Simulation summary

Measurements on unstrained CsPbBr3 (Pnma) find a hole mass of 0.26 m_e (angle-resolved photoelectron spectroscopy). At the r²SCAN level, cubic caesium lead bromide [Pm-3m, no. 221] (uniaxially strained by -3% along [110]) shows a hole effective mass mh* harmonically averaged over directions of 0.171 m_e, a strain energy of 2.059 meV atom⁻¹ and a uniaxial stress (tension positive) of -0.506 GPa. According to WC, WMoS2Se2 [P3m1] (at 0.5 GPa) has a hole effective mass mh* harmonically averaged over directions of 0.767 m_e. According to GFN1-xTB (tight binding), monoclinic ordered W0.5Mo0.5S1.25Se0.75 [Cm, no. 8] (under +2.25% shear between [001] and [010]) has a hole effective mass mh* harmonically averaged over directions of 1.013 m_e, a strain energy of 1.929 meV atom⁻¹ and a shear stress τ of 1.529 GPa. At the PBE level, monoclinic ordered Ge0.3Si0.7 [Cm, no. 8] (biaxially strained by +2% in the (100) plane) shows a hole effective mass mh* harmonically averaged over directions of 0.164 m_e, a strain energy of 9.355 meV atom⁻¹ and a mean biaxial stress (tension positive) of 3.409 GPa. At the PBEsol level, tetragonal barium metatitanate (constrained to the PbTiO3 lattice) (remark: doubtful) shows a hole effective mass mh* harmonically averaged over directions of 1.208 m_e. According to r²SCAN, Li2Sr6SbAsO12 [R-3] (-0.8% biaxial strain in the (11-20) plane) (remark: doubtful) has a hole effective mass mh* harmonically averaged over directions of 2.067 m_e. According to PBE+D3(BJ), trigonal ordered In0.75Ga0.25Se0.5S0.5 [P3m1, no. 156] (biaxially strained by -1.5% in the (0001) plane) has a hole effective mass mh* harmonically averaged over directions of 0.334 m_e, a strain energy of 3.592 meV atom⁻¹ and a mean biaxial stress (tension positive) of -1.365 GPa. According to PBE, monoclinic ordered In0.5Ga1.5O3 [Cm, no. 8] (+4.5% equibiaxial strain in (010), other strain components zero) (remark: doubtful) has a hole effective mass mh* harmonically averaged over directions of 5.715 m_e and a strain energy of 42.59 meV atom⁻¹. At the GLLB-SC level, orthorhombic ordered InCl0.5I0.5 [Amm2, no. 38] (+3.6% equibiaxial strain in (001), other strain components zero) shows a hole effective mass mh* harmonically averaged over directions of 0.386 m_e. At the GFN1-xTB (tight binding) level, monoclinic B2NP [Cm, no. 8] (biaxially strained by -0.75% in the (001) plane) shows a hole effective mass mh* harmonically averaged over directions of 0.481 m_e, a strain energy of 1.606 meV atom⁻¹ and a mean biaxial stress (tension positive) of -3.924 GPa. According to SCAN, cubic perovskite yttrium monoaluminate has a hole effective mass mh* harmonically averaged over directions of 0.752 m_e. At the GFN1-xTB (tight binding) level, SiGe [Cm] (remark: doubtful: the gap is so narrow that the bands may be inverted) shows a hole effective mass mh* harmonically averaged over directions of 0.174 m_e. According to revPBE+D3(BJ), a sheet of AlN has a hole effective mass mh* harmonically averaged over directions of 1.487 m_e. At the PBEsol level, NASICON-type RbSn2P3O12 (remark: doubtful) shows a hole effective mass mh* harmonically averaged over directions of 6.431 m_e. According to PBEsol, tetragonal ordered In0.2Ga0.4Al0.4As [I-4m2, no. 119] (biaxially strained by +3% in the (001) plane) (remark: doubtful: the gap is so narrow that the bands may be inverted) has a hole effective mass mh* harmonically averaged over directions of 0.066 m_e. At the LDA level, ZrCl4 [P2/c] (at 3 GPa) (remark: doubtful) shows a hole effective mass mh* harmonically averaged over directions of 1.131 m_e. According to PBEsol, rhombohedral barium aluminum zirconium oxide (BaAl2ZrO6) [R32, no. 155] has a hole effective mass mh* harmonically averaged over directions of 1.031 m_e. According to RPBE, trigonal Ca3SSe2 [P3m1, no. 156] has a hole effective mass mh* harmonically averaged over directions of 0.704 m_e. At the PBE level, tetragonal TlAg2AsO4 [I-42m, no. 121] shows a hole effective mass mh* harmonically averaged over directions of 1.410 m_e. According to PBEsol, monoclinic Zr3Si3N8 [C2, no. 5] (remark: doubtful) has a hole effective mass mh* harmonically averaged over directions of 1.402 m_e. According to PBE+U, monoclinic Ti2GeO6 [C2, no. 5] (remark: doubtful) has a hole effective mass mh* harmonically averaged over directions of 2.886 m_e. At the r²SCAN level, Cs2PbZnBr6 [Pmm2] shows a hole effective mass mh* harmonically averaged over directions of 0.300 m_e. According to mBJ, tetragonal ordered Sr0.5Ca0.5SnO3 [P4/mmm, no. 123] (constrained to the SrPbSn2O6 lattice) (remark: doubtful) has a hole effective mass mh* harmonically averaged over directions of 1.274 m_e. At the LDA level, Zn2GaAl3O8 [Cm] (+0.8% biaxial strain in the (100) plane) (remark: doubtful) shows a hole effective mass mh* harmonically averaged over directions of 1.615 m_e.